DFT results

In the lab, SnO (P4/nmm) shows a density of 6.45 g/cm³ (given as specific gravity).
Task: estimate the DFT-r2SCAN result for SnO (P213).
Answer: lattice constant a 5.258 Å, density ρ 6.154 g/cm3 and mean nearest-neighbour (NN) spacing 2.150 Å

In the lab, CaCN2 (R-3m) shows a volume of 14.54 Å³/atom (diffraction).
Q: What does DFT-r2SCAN give for CaCN₂ (R3̄m)?
A: The cell volume per atom is 14.6 Å³ per atom.

Q: What does HSE12s+SOC give for In₃Al₂As₃Sb₂ (R3m) ((101̄0) in-plane biaxial strain of -1.5%)?
A: The ΔE vs. the undeformed cell is 4.785 meV atom⁻¹ and the mean in-plane stress σ∥ (positive = tensile) is -1.810 GPa.

Task: estimate the DFT-PBEsol result for Na2AcYTe3S (Pm).
Answer: hole eff. mass (directional harmonic avg.) 0.434 m0, VRH shear modulus G 15.75 GPa, Young's modulus E in the Hill approximation 39.02 GPa, highest zone-center phonon frequency of the computed cell 216.9 cm^-1, formation energy referenced to the P2/m phases of Na₂AcYS₄ and Na₂AcYTe₄ 32.43 meV atom⁻¹ and Poisson's ratio (Hill) 0.238

Task: estimate the DFT-HSE06 result for ordered Cd₀.₄Zn₀.₆ (P3̄m1).
Answer: ΔHf 0.15 eV/atom

Q: What does MN15-L give for ZrCu2Ni2Ga (Imm2) (+1% biaxial strain in the (001) plane)?
A: The density of electronic states g(E) within roughly 0.2 eV on either side of the Fermi level is 0.723 states/eV per atom.

Task: estimate the DFT (LDA) result for AgRuAu₂ (I4̄m2).
Answer: density of electronic states g(E) within roughly 0.2 eV on either side of the Fermi level 1.180 states/eV per atom, mean Fermi velocity ⟨vF⟩ 1.991 10⁵ m/s, spin polarisation in the vicinity of the Fermi level -34.73 % and highest spin magnetic moment among all atomic sites 0.932 μB

Q: What does DFT-HSE06 give for Hf₂NbRu₂Cu (P4mm)?
A: The calculated energy gap is 0.00 eV.

Task: estimate the DFT-HSE06 result for Cs₂SeN₂ (R3̄m) (remark: without LO-TO splitting).
Answer: highest optical phonon frequency at Γ 2473 cm^-1

Q: What does optB86b-vdW give for Fe5Al4Si (P4/mmm)?
A: The net magnetic moment μ is 0.24 μ_B/atom.

Task: estimate the DFT-r2SCAN result for CaTlSbCl6 (P312).
Answer: ΔHf -1.62 eV/atom

Task: estimate the r2SCAN+rVV10 result for ZrCo₂Sb₂ (I4/mmm).
Answer: net magnetic moment μ 0.29 μ_B/atom